Simulation summary

Formula	Space group	Case	Functional	Remark	Result	measured
Mg4SnGeO8	P3m1	-	r²SCAN+D3(BJ)-ATM	-	average volume per atom 11.4 Å3/atom	-
Li3Ga	Fm-3m, no. 225	-3.6% biaxial strain in the (110) plane	MVS	-	DOS near EF (about ±0.2 eV) 0.353 states/eV per atom; average Fermi velocity 8.925 10⁵ m/s	-
Na4BaAs2	R-3m, no. 166	-	DFT (r2SCAN)	-	me* 0.13 m_0	-
AlNbMo4	P-3m1, no. 164	-	DFT (r2SCAN)	-	DOS near EF (about ±0.2 eV) 0.766 states/eV per atom	-
ordered Cd0.25Zn0.75Se0.75Te0.25	R3m, no. 160	-	DFT (LDA)	-	second-order elastic constant C13 38.60 GPa; second-order elastic constant C33 108.5 GPa; second-order elastic constant C44 20.73 GPa; Poisson's ratio νH in the Hill approximation 0.324; longitudinal sound speed in the polycrystalline material 4.094 km/s; vt (polycrystal) 2.090 km/s	-
YInSe3	P21/m	-	rev-vdW-DF2	-	me* 0.21 m_0	-
MgS	F-43m	-	hybrid DFT (HSE06)	-	calculated band gap 4.55 eV	-
InS	C2/m, no. 12	-	MACE-MPA-0+D3(BJ) (machine-learned potential)	without LO-TO splitting	maximum zone-center phonon frequency (no LO-TO splitting) 311 1/cm	InS (Pnnm): highest zone-centre phonon = 317.6 cm⁻¹ (single crystal, 300 K, Raman scattering)
Tl3SbSe3	R3m, no. 160	-	DFT (LDA)	doubtful: it includes the strain energy of another functional's geometry	enthalpy of formation -0.26 eV per atom	-
SrAlInSnO6	R3, no. 146	-	evGW0@r²SCAN	-	calculated band gap 4.21 eV	-
Fe7Ni	R-3m, no. 166	-	DFT-PBEsol	-	minimum optical phonon frequency ω_min at the Γ point (imaginary modes negative) 157.9 1/cm	-
CuAgHgGeS4	I-4, no. 82	-	PET-OMat-S (machine-learned potential)	-	compression modulus 61 GPa	-